DFT results

A neutral S vacancy defect (5-fold site) in Sr2SiS4 (Ama2) (cell size N_atoms = 28) was studied in r2SCAN, where its calculated widest gap near the Fermi level equals 2.486 eV and its calculated gap between filled and empty levels equals 2.486 eV. When undoped Sr2SiS4 (monoclinic P21/m) is measured, the band gap is 4.35 eV (powder, diffuse reflectance).
Within HSE06, a substitutional P impurity at the Cu site in delafossite copper(I) aluminate (R-3m) (1 of 13 replaced) is found to have a calculated widest gap near the Fermi level of 1.516 eV, a calculated gap between filled and empty levels of 1.340 eV, a net spin moment of the cell of 2 μB and a largest spin moment on one atom of 0.393 μB.
Within HSE06, a substitutional Cu impurity at the Mn site in a sheet of MnCa2I6 (1 of 4 replaced) (remark: doubtful: the cell's symmetry or starting geometry may have kept it from a lower structure) is found to have a calculated widest gap near the Fermi level of 3.077 eV and a calculated gap between filled and empty levels of 1.029 eV.
Within HISS, Ca3SiO (Imma) is found to have a calculated widest gap near the Fermi level of 0.764 eV and a calculated gap between filled and empty levels of 0.764 eV. When it is measured, the band gap is 0.87 eV (powder, diffuse reflectance).
A neutral Ti vacancy (site 3 of 3) in SrTi2O5 (C2) (48-atom cell) was studied in r2SCAN+D3(BJ) (remark: doubtful), where its calculated widest gap near the Fermi level equals 1.713 eV.
A neutral Ti vacancy (site 1 of 2) in NaLaTi2O6 (R3) (40-atom cell) was studied in r2SCAN+D3(BJ), where its calculated widest gap near the Fermi level equals 1.921 eV and its calculated gap between filled and empty levels equals 0.000 eV.
Zn4SSe3 (P3m1) was studied in HSEsol, where its calculated widest gap near the Fermi level equals 2.400 eV and its calculated gap between filled and empty levels equals 2.400 eV.
A substitutional S impurity at the Te site in Al2Se2Te (I41md) (1 of 8 replaced) was studied in HSE06, where its calculated widest gap near the Fermi level equals 3.303 eV and its calculated gap between filled and empty levels equals 3.303 eV.
TaLi7O6 (R3) was studied in DD-RSH-CAM, where its calculated widest gap near the Fermi level equals 7.782 eV and its calculated gap between filled and empty levels equals 7.782 eV.
Ce substituting for Ti in tetragonal PbTiO3 (P4mm) (12.5% Ce) was studied in B1WC, where its calculated widest gap near the Fermi level equals 2.769 eV and its calculated gap between filled and empty levels equals 2.769 eV.
A neutral O vacancy (site 2 of 3) in BaCaHf2O6 (Imm2) (30-atom cell) was studied in r2SCAN, where its calculated widest gap near the Fermi level equals 2.982 eV and its calculated gap between filled and empty levels equals 1.042 eV.
A neutral S vacancy (site 1 of 5) in Sn2Pt2S7Te (Cm) (24-atom cell) was studied in evGW0@r2SCAN, where its calculated widest gap near the Fermi level equals 1.163 eV and its calculated gap between filled and empty levels equals 1.163 eV.